Task: estimate the HSE result for ordered Rb2S0.5Te0.5 (No. 166).
Answer: calculated E_g 2.58 eV

Q: What does r²SCAN+rVV10 give for WO3 (No. 129)?
A: The calculated E_g is 0.88 eV.
As measured, WO3 (P21/c) has a band gap of 2.7 eV (indirect).

Q: What does GGA-PBEsol give for HfTaMo2 (No. 123) (on the lattice of TiTaMo2)?
A: The calculated E_g is 0.00 eV.

Task: estimate the GW (G₀W₀@PBE) result for Al4P3Sb (Cm).
Answer: calculated E_g 1.44 eV

Task: estimate the PBE0@PBE result for MgHg3S3Se (Pm).
Answer: calculated E_g 1.51 eV

Q: What does GGA-PBE give for BaBiO2Cl (No. 63)?
A: The calculated E_g is 3.30 eV.
When BaBiO2Cl (Cmcm) is measured, the band gap is 3.71 eV (powder, UV-vis diffuse reflectance).

Q: What does GGA-PBEsol give for Al6P5As (No. 115) (at 4 GPa)?
A: The calculated E_g is 1.21 eV.

Task: estimate the GW (G₀W₀@PBE) result for ScAlN2 (P-6m2).
Answer: calculated E_g 2.73 eV

Q: What does HSE give for Ba3Ge2 (P43212) (on the lattice of Ba3Sn2) (remark: doubtful: the step to a band edge, which was taken from another method's bands, may not hold here)?
A: The calculated E_g is 0.62 eV.

Task: estimate the PBE0@PBE result for Ge3Si (R3m) (-2.25% biaxial strain in the (0001) plane, other dimensions held).
Answer: calculated E_g 1.43 eV

Task: estimate the HSE06@PBE result for SnSi5C6 (No. 8) (+1.5% uniaxial strain along [001]).
Answer: calculated E_g 2.74 eV

Q: What does HSE06@PBE give for Sr2HfPbO6 (No. 87)?
A: The calculated E_g is 4.04 eV.